Calculated properties

| Crystal | Space group | Case | Method | Remark | Result | experiment |
|---|---|---|---|---|---|---|
| Ti2Ta3V3 | Immm | at 5 gigapascals | DFT (r2SCAN) | - | cell length a 3.147 Å; b lattice parameter 4.402 Å; unit cell dimension c 18.07 Å; density ρ 10.50 g/cc; mean distance to the closest neighbouring atom 2.678 Å; d_min(V–first shell) 2.660 Å | - |
| WAlO4 | Cmmm | +1.5% biaxial strain in the (001) plane, other dimensions held | hybrid DFT (HSE06) | - | D(E) averaged from about 0.2 eV below to about 0.2 eV above E_F 0.057 states/eV per atom; strain energy 8.455 meV atom⁻¹; average in-plane stress (σ_xx + σ_yy)/2 (tensile > 0) 8.859 GPa | - |
| BaCr2O5 | Pmmn | +3% uniaxial deformation along [001] | r²SCAN+rVV10 | - | strain energy 1.394 meV atom⁻¹; uniaxial tensile stress (negative in compression) 1.128 GPa | - |
| ScNbF8 | Amm2 | - | HSE06+D3 | - | computed band gap 6.32 eV | - |
| Ru2FeNiAl4 | P4mm | - | LAK | doubtful: it includes the strain energy of another functional's geometry | enthalpy of formation -0.56 eV per atom | - |
| rhombohedral CuScO2 | - | - | r²SCAN+D3(BJ) | - | cell volume per atom 12.6 A^3/atom | volume = 12.75 Å³/atom (diffraction) |
| FeIr4Ni4 | I4/mmm | - | DFT (PBEsol) | - | magnetization M 0.40 μB/atom | - |
| TiSHBr | R3m | - | HSE06+D3 | - | cell volume per atom 15.6 A^3/atom | - |
| C34H42N6NiS4 | P-1 | at 1.5 gigapascals | HSE06+D3(BJ) | doubtful: the cell isn't fully relaxed | computed band gap 1.25 eV | - |
| IrNi5 | P-62m | at 16 gigapascals | DFT (r2SCAN) | - | magnetization M 0.75 μB/atom | - |
| Hg3Zn3SSe5 | P3m1 | - | DFT (r2SCAN) | - | cell length a 4.138 Å; unit cell dimension c 20.66 Å; density ρ 6.638 g/cc; mean distance to the closest neighbouring atom 2.511 Å; d_min(Zn–first shell) 2.450 Å; maximum first-shell Zn–neighbour separation r_max 2.510 Å | - |
| HgIrF6 | R-3 | - | DFT (PBEsol) | - | enthalpy of formation -1.43 eV per atom | - |
| Ba2Pt4GeSb3 | P-4m2 | - | MACE-MPA-0 (machine-learned potential) | - | lowest ω_opt(Γ) (< 0 if imaginary) -50.33 cm-1 | - |
| Co2Pt6Ni | Fmmm | - | PET-OMat-S (machine-learned potential) | - | incompressibility 203 GPa | - |
| scheelite-type YVO4 | I41/a | biaxial ε_∥ = +1.2%, (100) plane | PET-OMat-S (machine-learned potential) | - | cell volume per atom 12.3 A^3/atom | unstrained YVO4 (I41/amd): volume = 13.28 Å³/atom (diffraction) |
| Sn4Cd2Se3Te3 | P2/m | at 2 gigapascals | DFT (r2SCAN) | - | cell volume per atom 27.4 A^3/atom | - |
| TaS2 | R-3m | - | M06-SX | - | D(E) averaged from about 0.2 eV below to about 0.2 eV above E_F 0.331 states/eV per atom; mean carrier speed at the Fermi energy 7.749 10⁵ m/s | - |
| In3Ga4AlN8 | Pm | - | GFN1-xTB (tight binding) | - | arithmetic mean of the Voigt and Reuss shear moduli 39.62 GPa; isotropic Young's modulus in the Voigt–Reuss–Hill (VRH) scheme 103.5 GPa; Poisson's ratio (Hill) 0.306; hardness (Vickers, empirical estimate) 5.982 GPa; polycrystalline longitudinal elastic wave velocity v_l 5.071 km/s; polycrystalline transverse sound velocity 2.679 km/s | - |
| Mo2TaS6 | C2/m | - | r²SCAN+rVV10 | - | density ρ 5.486 g/cc; mean distance to the closest neighbouring atom 2.407 Å; cell length a 13.29 Å; b lattice parameter 3.291 Å; unit cell dimension c 8.395 Å; lattice angle β of the conventional cell 111.3 ° | - |
| Sr2BiSbO6 | R-3 | at 4 gigapascals | PET-MAD-S 1.6 (machine-learned potential) | - | cell volume per atom 14.4 A^3/atom | - |
| YTiNbIr2 | I-4m2 | - | DFT (PBEsol) | - | C33 243.2 GPa; C44 42.69 GPa; Poisson's ratio (Hill) 0.364; polycrystalline longitudinal elastic wave velocity v_l 4.750 km/s; polycrystalline transverse sound velocity 2.193 km/s; Debye temperature from elastic constants 273.7 K | - |
| CoAu5Al2Bi2 | P3m1 | - | MACE-MPA-0 (machine-learned potential) | - | arithmetic mean of the Voigt and Reuss shear moduli 7.74 GPa; isotropic Young's modulus in the Voigt–Reuss–Hill (VRH) scheme 22.37 GPa; C11 90.34 GPa; C12 70.48 GPa; C13 57.38 GPa; C33 70.70 GPa | - |
| Li2ZnGeTe4 | I-42m | - | PBE0 | - | computed lowest direct bandgap 1.986 eV | - |
| MnCu2Ga | F-43m | - | rSCAN | - | magnetization M 0.92 μB/atom | - |